DFT results

CsLi3S2 in C2/m; evGW0 from r²SCAN; least direct gap by evGW0 5.58 eV
calcium imide (CaNH) in #62; evGW0 from PBE; least direct gap by evGW0 4.44 eV
Al₂VO₄(PO₄) in #5; evGW0 from r²SCAN; least direct gap by evGW0 8.19 eV
SrAl₂As₂ in #166; evGW0 from r²SCAN; least direct gap by evGW0 1.58 eV
rutile stannic oxide in #136; evGW0 from PBE; least direct gap by evGW0 3.26 eV; vs observed: band gap = 3.5 eV (approximate)
zinc-blende gallium(III) phosphide; evGW0 from r²SCAN; least direct gap by evGW0 2.99 eV; vs observed: smallest direct gap = 2.77 eV (E0 transition)
yttria (Y₂O₃) in #167; evGW0 from r²SCAN; least direct gap by evGW0 6.89 eV; vs observed: Y2O3 (bixbyite, Ia-3): band gap = 5.5 eV
lithium monoarsenide (LiAs) in #14; evGW0 from r²SCAN; least direct gap by evGW0 1.50 eV
Na2LiNb3O9 in P3c1; evGW0 from r²SCAN; least direct gap by evGW0 5.28 eV
InTiTaO₆ in #14; evGW0 from r²SCAN; least direct gap by evGW0 5.77 eV
zirconium(IV) nitride (Zr₃N₄) in #166; evGW0 from r²SCAN; least direct gap by evGW0 2.09 eV; vs observed: Zr3N4 (cubic Th3P4 type, I-43d): band gap = 1.6 eV (direct; spectroscopy combined with theory, soft X-ray spectroscopy)